[DFT-PBEsol] L12 Fe3Ga, Co substituting for Ga, sublattice concentration 1/8: lattice constant a = 3.589 Å, mean distance from the doped site to its 12 nearest neighbours = 2.526 Å, change in volume per atom = -0.751 %
[DFT-PBEsol] ErAgTe2 (space group P-421m): lattice constant a = 6.910 Å, density = 7.789 g/cm³, mean distance to the nearest neighbour = 2.872 Å, shortest distance between two atoms = 2.839 Å; vs expt.: density 7.6 g/cm³ (tetragonal, AgGdTe2 type, single crystal, X-ray)
[DFT (r2SCAN)] Ca2Ir4InGe3 (space group C222), Pt substituting for Ir (site 1 of 3), 1 in 12: lattice constant a = 5.924 Å, lattice constant b = 5.925 Å, lattice constant c = 10.66 Å, mean distance from the doped site to its 4 nearest neighbours = 2.534 Å, change in volume per atom = 0.169 %
[DFT (r2SCAN)] CaY2ZrAs4 (space group #10), Se substituting for As (next to 1 Ca, 3 Y and 2 Zr), sublattice concentration 1/16: lattice constant a = 6.993 Å, lattice constant b = 4.063 Å, lattice constant c = 7.065 Å, mean distance from the doped site to its 6 nearest neighbours = 2.931 Å, change in volume per atom = 0.087 %
[DFT-PBEsol] NbNi2 (space group #227), Hf substituting for Nb, sublattice concentration 1/8: lattice constant a = 6.720 Å, mean distance from the doped site to its 16 nearest neighbours = 2.837 Å, change in volume per atom = 0.846 %
[DFT (r2SCAN)] NiAgCu2Al6 (space group #156): lattice constant a = 4.148 Å, lattice constant c = 10.04 Å, density = 5.053 g/cm³, mean distance to the nearest neighbour = 2.456 Å, shortest distance between two atoms = 2.397 Å
[DFT-PBEsol] Fe3Co2Pt3Ni4 (space group #6): lattice constant a = 5.162 Å, lattice constant b = 3.600 Å, lattice constant c = 8.141 Å
[DFT-PBEsol] Ba2PtNi (space group #160): lattice constant a = 4.320 Å, lattice constant c = 24.80 Å, density = 6.567 g/cm³, mean distance to the nearest neighbour = 2.852 Å, shortest distance between two atoms = 2.494 Å
[DFT-PBEsol] YTiSi2O7 (space group #5): lattice constant a = 6.610 Å, lattice constant b = 8.554 Å, lattice constant c = 4.659 Å
[DFT-PBEsol] Heusler TiCo2Al (space group Fm-3m), Ni substituting for Co, 1 in 16: lattice constant a = 5.766 Å, mean distance from the doped site to its 8 nearest neighbours = 2.504 Å, change in volume per atom = 0.189 %
[hybrid DFT (HSE06)] orthorhombic LaGaO3: lattice constant a = 5.507 Å, lattice constant b = 7.780 Å, lattice constant c = 5.505 Å; vs expt.: a = 3.89 Å (perovskite, on the paper's own axes)
[DFT (r2SCAN)] BaCu2SnS4 (space group #152): lattice constant a = 6.390 Å, lattice constant c = 15.71 Å; vs expt.: a = 6.353 Å (single crystal, 296 K, single-crystal X-ray diffraction)
[DFT (r2SCAN)] La3Ni2O6 (space group #139), F substituting for O (4-fold site), sublattice concentration 1/18: lattice constant a = 3.956 Å, lattice constant c = 19.38 Å, mean distance from the doped site to its 4 nearest neighbours = 2.477 Å, change in volume per atom = 0.357 %
[DFT (r2SCAN)] chalcopyrite AgGaSe2, Ti substituting for Ga, sublattice concentration 1/8: lattice constant a = 6.003 Å, lattice constant c = 11.11 Å, mean distance from the doped site to its 4 nearest neighbours = 2.472 Å, change in volume per atom = 0.538 %
[DFT (r2SCAN)] zircon ScVO4, Zn substituting for vanadium, sublattice concentration 1/6: lattice constant a = 6.775 Å, lattice constant c = 6.222 Å, mean distance from the doped site to its 4 nearest neighbours = 1.850 Å, change in volume per atom = 1.549 %
[DFT (r2SCAN)] BaIr8P4 (space group #2): lattice constant a = 3.962 Å, lattice constant b = 7.605 Å, lattice constant c = 7.607 Å
[DFT (r2SCAN)] HfSe3, two-dimensional (2D) nanosheet: lattice constant a = 3.743 Å, lattice constant b = 5.456 Å, height between the outermost atoms = 6.166 Å
[DFT (r2SCAN)] Ta2W4CN5 (space group #156), Ti substituting for W (site 1 of 4), doped with 6.25% titanium: lattice constant a = 2.899 Å, lattice constant c = 17.12 Å, mean distance from the doped site to its 6 nearest neighbours = 2.203 Å, change in volume per atom = -0.195 %
[DFT (r2SCAN)] ZrTi6Sb6 (space group #191), Hf substituting for Ti, sublattice concentration 1/12: lattice constant a = 5.703 Å, lattice constant c = 9.338 Å, mean distance from the doped site to its 10 nearest neighbours = 2.890 Å, change in volume per atom = 1.328 %
[DFT-PBEsol] VRh (space group #123), Fe substituting for vanadium, sublattice concentration 1/16: lattice constant a = 2.693 Å, lattice constant c = 3.617 Å, mean distance from the doped site to its 12 nearest neighbours = 2.597 Å, change in volume per atom = -0.515 %
[DFT (r2SCAN)] MnRuNiAl (space group F-43m), Co substituting for Ru, 1 in 8: lattice constant a = 5.858 Å, mean distance from the doped site to its 8 nearest neighbours = 2.497 Å, change in volume per atom = -0.858 %
[DFT (r2SCAN)] ZrNiGa (space group P-62m), Y substituting for Zr, 1 in 9: lattice constant a = 6.912 Å, lattice constant c = 3.425 Å, mean distance from the doped site to its 11 nearest neighbours = 2.928 Å, change in volume per atom = 1.321 %
[DFT (r2SCAN)] FeNi6 (space group #139): lattice constant a = 2.474 Å, lattice constant c = 24.48 Å, density = 9.044 g/cm³, mean distance to the nearest neighbour = 2.461 Å, shortest distance between two atoms = 2.454 Å
[DFT (r2SCAN)] MgAu8Al2 (space group #2): lattice constant a = 4.861 Å, lattice constant b = 6.026 Å, lattice constant c = 7.444 Å
[DFT (r2SCAN)] BiGaO3 (space group #148), N substituting for O, sublattice concentration 1/24: lattice constant a = 5.142 Å, lattice constant c = 20.45 Å, mean distance from the doped site to its 3 nearest neighbours = 2.043 Å, change in volume per atom = 0.733 %
[DFT (r2SCAN)] L12 Pt3Sn, Ag substituting for Pt, sublattice concentration 1/24: lattice constant a = 4.030 Å, mean distance from the doped site to its 12 nearest neighbours = 2.859 Å, change in volume per atom = 0.378 %
[DFT (r2SCAN)] LaAuZn2Ge (space group #107), Ag substituting for Au, sublattice concentration 1/5: lattice constant a = 4.258 Å, lattice constant c = 11.13 Å, mean distance from the doped site to its 5 nearest neighbours = 2.589 Å, change in volume per atom = 0.064 %
[DFT-PBEsol] Mn2Ag2AsS6 (space group #12) (remark: not the ground state): lattice constant a = 5.946 Å, lattice constant b = 10.01 Å, lattice constant c = 7.150 Å, density = 4.697 g/cm³, mean distance to the nearest neighbour = 2.291 Å, β of the conventional cell = 100.1 °
[DFT-PBEsol] CaMgPd, (100) film, about 14 Å thick: lattice constant a = 4.287 Å, lattice constant b = 8.423 Å, mean distance to the nearest neighbour = 2.790 Å, height between the outermost atoms = 13.71 Å
[DFT (r2SCAN)] BaAgBi (space group #187): lattice constant a = 4.933 Å, lattice constant c = 4.832 Å
[DFT (r2SCAN)] MgZnSe2 (space group P3m1), Sb substituting for Se (site 6 of 6), 16.7% Sb: lattice constant a = 4.072 Å, lattice constant c = 21.08 Å, mean distance from the doped site to its 4 nearest neighbours = 2.764 Å, change in volume per atom = 3.258 %
[DFT (r2SCAN)] TiNbAl2 (space group #123): lattice constant a = 2.821 Å, lattice constant c = 24.74 Å, density = 4.929 g/cm³, mean distance to the nearest neighbour = 2.821 Å, mean distance from Nb to its 12 nearest neighbours = 2.869 Å